First-principles data

Crystal  Space group  Case  Functional  Remark  Result  observed
sodium tetrathiotantalate  I-42m, #121  -  r²SCAN  -  formation energy -1.33 eV per atom  -
SnPb2O6  C2/m, #12  -  GGA-PBEsol  -  transverse speed of sound in a polycrystal 1.930 km/s; elastic Debye temperature 267.0 K  -
ordered Hf0.5Ti0.5S2  P-3m1, #164  -  r2SCAN+D3(BJ)  -  lattice constant a 3.528 Å; lattice constant c 11.56 Å; density 4.726 g/cm³; mean distance to the nearest neighbour 2.482 Å  -
PbGeTe4  I422, #97  -  r2SCAN+SOC  -  calculated band gap 0.00 eV  -
GaAl3AsBi3  P3m1, #156  -  HSE06  -  bulk modulus 49 GPa  -
Fr3CsAt4  Im-3m, #229  -  HSE06  -  bulk modulus 10 GPa  -
vulcanite CuTe  Pmmn  -  rVV10  -  volume 23.6 Å³ per atom  volume 21.37 Å³/atom (diffraction)
trigonal elemental selenium  P3121, #152  -3% biaxial strain in the (0001) plane, other dimensions held  LDA  doubtful: it relaxed to a cell whose proportions differ from the given one's by over 8%  calculated smallest direct gap 0.075 eV  unstrained Se (P3221): smallest direct gap 1.95 eV (at an unstated temperature)
HfSn2S4Se2  Cm, #8  -  PET-OMAD-S+D3(BJ) (machine-learned potential)  without LO-TO splitting  highest zone-center phonon frequency 325 cm⁻¹  -
beryllium selenide  P42/mnm, #136  +2% uniaxial strain along [001], other dimensions held  PET-MAD-S 1.6 (machine-learned potential)  without LO-TO splitting  highest zone-center phonon frequency 551 cm⁻¹  BeSe (F-43m): highest zone-centre phonon 501 cm⁻¹ (film, Raman scattering)
CaHfSb  P4/nmm, #129  -  optB88-vdW  -  volume 26.0 Å³ per atom  -
Cd2GeSiP4  I-4, #82  at 3 GPa  HISS  -  volume 20.8 Å³ per atom  -
KTlPb2Br6  R3, #146  -  DD-r2SCANH  -  calculated smallest direct gap 4.102 eV  -
RhGa3  Pm-3m, #221  -  PET-OMat-S (machine-learned potential)  without LO-TO splitting  highest zone-center phonon frequency 183 cm⁻¹  -
ZrCdGa2  P4/mmm  -  vdW-DF2  -  calculated band gap 0.00 eV  -
Rb2GaScO4  P2/m  -  MACE-MPA-0 (machine-learned potential)  -  lowest optical phonon at the zone centre (negative if imaginary) 76.21 cm⁻¹  -
Zr4Fe4AlGa  C2/m, #12  -  WC  -  formation energy -0.33 eV per atom  -
CaMgAu2  P4/mmm, #123  +3.6% shear strain between [100] and [001]  r²SCAN  without LO-TO splitting  highest zone-center phonon frequency 244 cm⁻¹  -
LuPt2Al3  P6/mmm, #191  -  r²SCAN  -  density 10.50 g/cm³; mean distance to the nearest neighbour 2.672 Å; lattice constant a 5.308 Å; lattice constant c 4.186 Å; mean distance from the Lu site to its 18 nearest neighbours 3.275 Å  -
Sr3Mg2Cu2As4  P-3m1, #164  -  GGA-PBEsol  -  elastic constant C13 29.11 GPa; elastic constant C33 89.55 GPa; elastic constant C44 40.85 GPa; Poisson's ratio (Hill average) 0.212; longitudinal speed of sound in a polycrystal 4.839 km/s; transverse speed of sound in a polycrystal 2.926 km/s  -
RhTaO4  I41md, #109  -  HSE06  -  calculated band gap 2.74 eV  -
MgAg2Sn  P4/mmm  -  GGA-PBEsol  -  formation energy -0.15 eV per atom  -
Gd5YAg4Al2  I4/mmm, #139  -  GGA-PBEsol  -  density of states within about 0.4 eV of the Fermi level 1.274 states/eV per atom; spin polarisation near the Fermi level -32.35 %; shear modulus (Hill average) 27.20 GPa; Young's modulus (Hill average) 71.85 GPa; highest zone-centre vibration of the computed cell 241.9 cm⁻¹; largest spin moment on one atom 7.090 μB  -
Mg3ZnS3Te  R3m, #160  -  HISS  -  calculated smallest direct gap 3.163 eV  -
ordered CaS0.5Se0.5  R-3m, #166  -  DD-PBE0  -  calculated band gap 3.35 eV  -
Ag2GaAlO4  P-6m2, #187  -  TASK  doubtful  hole mass (harmonic mean over directions) 1.304 m_e  -
Ti5Fe  P4/mmm  -  GGA-PBEsol  -  formation energy -0.12 eV per atom  -
Sr2MnO3  Immm  on the lattice of Sr2CuO3  PET-OMat-S (machine-learned potential)  without LO-TO splitting  highest zone-center phonon frequency 521 cm⁻¹  -
Ca2Zr3O8  C2/m  -  GGA-PBEsol  -  elastic Debye temperature 470.4 K  -
Ti3TaAl4  C2  -  r²SCAN  doubtful: the average over energy may be far from the value at the Fermi level itself, and can even change the other way  density of states within about 0.2 eV of the Fermi level 0.696 states/eV per atom  -
ordered Hf0.75Zr0.25  P-6m2, #187  -  GGA-PBEsol  -  volume 21.8 Å³ per atom  -
MgScAlO4  Imma, #74  -  rigid-ion Morse (force field)  -  energy of mixing from MgAl2O4 and MgSc2O4 in the Fd-3m structure 61.54 meV/atom  -